First-principles data

In experiments on Zn4B6O12Se (I-43m), the band gap is 4.42 eV (optical). With GW (G₀W₀@r2SCAN), we obtain for Zn4B6O12Se in I-43m a calculated band gap of 7.21 eV. Calculations on Tl3PuS3 in P21/m with HSE06 yield a calculated band gap of 1.12 eV. Experiment gives PbTe (Fm-3m) a band gap of 0.31 eV (cubic, 298 K). Calculations on B1 PbTe with GW (G₀W₀@r2SCAN) yield a calculated band gap of 1.24 eV. With HSE06, we obtain for Sr(NO2)2·H2O in P21, monoclinic a calculated band gap of 4.20 eV.